Simulation summary

LaKSeTe (R3m, #160) by PBEsol → calculated smallest direct gap 2.120 eV
Bi$_2$O$_2$Te (bismuth oxytelluride) (I4/mmm, #139), +4.5% shear deformation between [100] and [001] by HSE06 → calculated smallest direct gap 1.708 eV, energy difference ΔE with respect to the unstrained lattice 3.477 meV/atom, shear stress component 1.236 GPa
Y$_2$SeO$_6$ (I-42m, #121), lattice fixed to that of Y$_2$SO$_6$ by GW (G₀W₀@r2SCAN) → calculated smallest direct gap 6.944 eV
ordered CuGe$_{0.5}$Sn$_{1.5}$O$_3$ (Cm, #8) by HLE16 → calculated smallest direct gap 0.956 eV
C$_3$H$_6$O (P2$_1$/c, #14) by LDA → calculated smallest direct gap 3.270 eV
C$_4$N$_4$O$_4$Ge (P2$_1$/c, #14) by HSE06+D3(BJ) → calculated smallest direct gap 6.767 eV
BaSn$_2$O$_3$ (C2/c, #15), P = 2 GPa by r2SCAN+rVV10 → calculated smallest direct gap 1.765 eV
4H-tin disulfide, +1% [11-20] uniaxial strain by r2SCAN+D3(BJ) → calculated smallest direct gap 1.856 eV; vs experiment: unstrained SnS2 (P-3m1): smallest direct gap = 2.88 eV (optical measurement)
C2F6Hg2O6S2 (P-1) by HSE06+D3(BJ) → calculated smallest direct gap 5.066 eV
C$_4$H$_8$N$_2$Se$_4$ (C2/m, #12) by r2SCAN → calculated smallest direct gap 0.638 eV
ordered Cs$_{0.5}$K$_{0.5}$NbO$_3$ (Amm2, #38), lattice fixed to that of RbKNb$_2$O$_6$ by HSE06 → calculated smallest direct gap 4.216 eV
ordered Mg$_{0.5}$Cd$_{0.5}$Se$_{0.5}$Te$_{0.5}$ (R3m, #160) by GW (G₀W₀@r2SCAN) → calculated smallest direct gap 2.166 eV
AuVF$_6$ (R-3, #148), +3% [0001] uniaxial strain by GW (G₀W₀@PBEsol) → calculated smallest direct gap 2.641 eV
C$_{12}$H$_{24}$N$_2$S$_2$ (P-1, #2), P = 1.5 GPa by GW (G₀W₀@r2SCAN) → calculated smallest direct gap 4.354 eV
ZrSiO$_4$ (zirconium silicate) (Pmmm, #47) by PBE0 → calculated smallest direct gap 3.949 eV
PbMgSe$_2$ (Pmmn, #59) by HSE06 → calculated smallest direct gap 1.898 eV
ordered MgTiIrIn$_{0.5}$Al$_{0.5}$ (P-4m2, #115), (001) in-plane biaxial strain of +1% by evGW0@r2SCAN → calculated smallest direct gap 1.444 eV, median optical transition energy E$_{med}$ 3.055 eV
BaPdS$_3$ (P6$_3$/mmc, #194) by r2SCAN → calculated smallest direct gap 0.573 eV
stishovite (silica) by WC → calculated smallest direct gap 5.333 eV; vs experiment: optical gap = 8.75 eV (single crystal, 290 K, optical absorption threshold)
Cs2AuBi (Cmcm), -3% biaxial strain in the (100) plane by M11 → calculated smallest direct gap 5.238 eV
SrCuSF (P4/nmm, #129) by CAM-B3LYP → calculated smallest direct gap 5.752 eV; vs experiment: band gap = 3.1 eV
Zn2GeO4 (I-42d) by HSE06 → calculated smallest direct gap 3.852 eV; vs experiment: Zn2GeO4 (R-3): band gap = 4.68 eV
CsKNaSb (P-3m1) by r2SCAN0 → calculated smallest direct gap 1.848 eV
CsNa$_2$Cl$_3$ (P-3m1, #164) by HSE06 → calculated smallest direct gap 5.905 eV, m$_h$* (harmonic average over directions) 1.403 m_0, shear modulus (VRH average) 10.36 GPa, polycrystalline Young's modulus (Hill) 26.37 GPa, elastic stiffness c11 28.88 GPa, elastic stiffness c12 12.49 GPa